| formula | symmetry | functional | calculated bandgap [eV] | measured |
|---|---|---|---|---|
| Sr₃CaRh | Ima2 | r2SCAN | 0.0 | - |
| Rb2MnNp3S8 | R3m | HSE06 | 2.1 | - |
| AuV₂Te₆ | C2/m | HSE06 | 0.0 | - |
| Cs3K3MgF8 | R-3m | HSE06 | 6.6 | - |
| InH₄F | C2/c | HSE06 | 0.0 | - |
| AuIn₅Se₈ | P4̄2m | HSE06 | 0.9 | - |
| Li3Y2PuS6 | C2/m | HSE06 | 2.2 | - |
| RbHg₂I | Cmcm | HSE06 | 1.4 | - |
| Ba2TeSe5 | Cm | HSE06 | 1.0 | - |
| Ba₂Ca₂BiAsO | I4mm | GW (G₀W₀@r2SCAN) | 1.3 | - |
| CsRb₂UF₆ | R3 | HSE06 | 1.4 | - |
| Sr₄Al₃Ge | Pmm2 | r2SCAN | 0.0 | - |
| Y₃MnInS₇ | P6₃ | HSE06 | 2.9 | - |
| FrSr₂Nb₃O₁₀ | P4/mmm | HSE06 | 2.9 | - |
| MgCuAu4Zn2 | R-3m | r2SCAN | 0.0 | - |
| SrEuZrTiO₆ | F4̄3m | HSE06 | 1.5 | - |
| CsRb₂Ge₂Cl₇ | C2/m | r2SCAN+rVV10 | 1.9 | - |
| FrTaF₆ | R3̄ | HSE06 | 8.6 | - |
| BaSrNb4O12 | P4/mmm | HSE06 | 2.8 | Sr0.5Ba0.5Nb2O6 (tetragonal tungsten bronze, P4bm): band gap = 3.26 eV (ceramic, spectroscopic ellipsometry) |
| CaAu₂Al₂ | P4/nmm | r2SCAN | 0.0 | - |
| BaCu₂CoSe₄ | Ama2 | HSE06 | 0.0 | - |
| Rb₃HgGe₂Br₉ | P3̄m1 | HSE06 | 1.0 | - |
| SrNi₂In | R3̄m | r2SCAN | 0.0 | - |
| Na₂Ni₃Cl₈ | R3̄m | r2SCAN+U | 3.3 | - |